Computed values

r2SCAN+D3(BJ) predicts that Ag3LiI4 (#121) (remark: doubtful: it includes the strain energy of another functional's geometry) has a formation energy from the elements of -0.7 eV atom⁻¹.
DFT (PBEsol) predicts that MgO2 (Pa-3) (-1.5% biaxial strain in the (001) plane) (remark: without LO-TO splitting) has a highest Γ-point phonon frequency of 915 cm⁻¹.
In experiments on ScAlO3 (Pnma), the bulk modulus is 218 GPa (isothermal equation of state from diffraction to 5.2 GPa). DFT (PBEsol) gives ScAlO3 (scandium orthoaluminate) (#221) a B0 of 214 GPa.
DFT (PBEsol) predicts that Mg4TeSe3 (#221) (under biaxial strain of +1% in the (111) plane) has a minimum optical phonon frequency ω_min at the Γ point (imaginary modes negative) of 50.81 cm⁻¹.
DFT (r2SCAN) gives Ba4SeTe3 (#65) (under biaxial strain of +0.8% in the (001) plane) a unit-cell edge length a of 9.931 Å, a lattice parameter b of 14.04 Å, a c-axis length of 4.892 Å, a calculated density of 4.925 g cm⁻³, a mean NN distance of 3.457 Å and a minimum first-shell distance around Te of 3.486 Å.
r2SCAN+SOC predicts that MoW4Ta2 (#166) has a DOS near EF (about ±0.2 eV) of 0.358 states/eV per atom.
PET-OMat-S (machine-learned potential) predicts that WZrSi (#62) has a B0 of 181 GPa.
r2SCAN+SOC gives TaHfNbC3 (#44) a DOS near EF (about ±0.2 eV) of 0.281 states/eV per atom.
DFT (r2SCAN) gives Zn2AuCaSi (#107) a calculated density of 7.048 g cm⁻³, a mean NN distance of 2.602 Å, a unit-cell edge length a of 4.126 Å, a c-axis length of 10.96 Å and an average Si-site bond length (5 nearest neighbors) of 2.474 Å.
DFT (PBEsol) gives LaPd2Al (R-3m) a minimum optical phonon frequency ω_min at the Γ point (imaginary modes negative) of 92.79 cm⁻¹.
PET-MAD-S 1.6 (machine-learned potential) gives Zn5BeSe6 (#156) a Voigt–Reuss–Hill shear modulus of 31.31 GPa, a Young's modulus (Voigt–Reuss–Hill average) of 80.43 GPa, an elastic tensor component C11 of 104.4 GPa, an elastic tensor component C12 of 44.05 GPa, an elastic tensor component C13 of 33.31 GPa and an elastic tensor component C33 of 130.8 GPa.
DFT-LDA predicts that Al4P2AsSb (#160) (at 8 gigapascals) has a volume per atom of 21 Å³ per atom.
DFT (PBEsol) gives GaHf2N (#194) (remark: without LO-TO splitting) a highest Γ-point phonon frequency of 549 cm⁻¹.
PET-OMat-S+D3(BJ) (machine-learned potential) gives Ga2ZnSe3S (#8) a transverse wave speed cT in a polycrystalline solid of 2.382 km/s and a Debye temperature from elastic constants of 277.6 K.
PBEsol+D3(BJ) predicts that Zn4BeS3Se2 (#160) has a volume per atom of 19 Å³ per atom.
rVV10 gives ZrHfSe3Te (#156) a minimum optical phonon frequency ω_min at the Γ point (imaginary modes negative) of 23.00 cm⁻¹.
DFT (r2SCAN) gives AlCoF6 (#148) a maximum atom-resolved spin moment of 3.229 μB.
PBEsol+DMFT predicts that MoV2N3 (#155) (same cell size and shape as Ta2MoN3) has a largest persistent d-electron local moment in the paramagnet of 0.193 μB, a max. d-shell μ_inst of 1.720 μB and a quasiparticle mass renormalisation of 1.270.
Measurements on ZrTe (P-6m2) find a volume of 23.68 Å³/atom (diffraction). CHGNet 0.3.0 (machine-learned potential) predicts that ZrTe (P-6m2) (remark: doubtful: it relaxed to a cell whose proportions differ from the given one's by over 8%) has a volume per atom of 24 Å³ per atom.
hybrid DFT (HSE06) gives Mg4CaGe3 (#123) (remark: doubtful: it includes the strain energy of another functional's geometry) a formation energy from the elements of -0.4 eV atom⁻¹.
DFT (r2SCAN) gives AgRh2Ru (#156) (same cell size and shape as RuCo2Ag) a minimum optical phonon frequency ω_min at the Γ point (imaginary modes negative) of 83.46 cm⁻¹.
hybrid DFT (HSE06) predicts that Hg2CsRbAs2 (#164) has an elastic tensor component C44 of 10.96 GPa, a Hill-averaged Poisson ratio of 0.249, a polycrystalline longitudinal sound velocity of 2.797 km/s, a transverse wave speed cT in a polycrystalline solid of 1.617 km/s and a Debye temperature from elastic constants of 164.6 K.
In experiments on Bi2S3 (Pnma), the longitudinal speed of sound is 2.864 km/s and the transverse speed of sound is 1.6 km/s. DFT (PBEsol) predicts that Bi2S3 (bismuth sulphide) (#167) has an elastic tensor component C33 of 63.81 GPa, an elastic tensor component C44 of 16.95 GPa, a Hill-averaged Poisson ratio of 0.405, a polycrystalline longitudinal sound velocity of 3.322 km/s, a transverse wave speed cT in a polycrystalline solid of 1.326 km/s and a Debye temperature from elastic constants of 148.8 K.
DFT (r2SCAN) predicts that TlBiS2 (thallium bismuth disulfide) (#166) (remark: without LO-TO splitting) has a highest Γ-point phonon frequency of 243 cm⁻¹.
hybrid DFT (HSE06) gives SnAu2Sb (#166) (remark: without LO-TO splitting) a highest Γ-point phonon frequency of 116 cm⁻¹.
DFT (PBEsol) gives CdAgPdBa (#160) (same cell size and shape as BaPdAgIn) an electron-phonon resistivity at 300 K of 18 micro-ohm cm.
PET-OMat-S (machine-learned potential) predicts that Ni2Zr2Ca (#139) has a minimum optical phonon frequency ω_min at the Γ point (imaginary modes negative) of 114.8 cm⁻¹.
DFT (PBEsol) predicts that MgSnN2 (magnesium tin nitride) (#122) (remark: without LO-TO splitting) has a highest Γ-point phonon frequency of 639 cm⁻¹.
PBEsol+D3(BJ) predicts that ZnHgMgSe3 (#156) has a formation energy from the elements of -0.6 eV atom⁻¹.
hybrid DFT (HSE06) gives NaYF4 (sodium yttrium tetrafluoride) (#123) a calculated band gap Eg of 9.2 eV.
DFT-LDA predicts that AuPtNb2 (#65) (remark: doubtful: it includes the strain energy of another functional's geometry) has a formation energy from the elements of -0.4 eV atom⁻¹.
DFT (PBEsol) gives Nb3Au2 (I4/mmm) (+1.2% biaxial strain in the (001) plane) a calculated band gap Eg of 0.0 eV.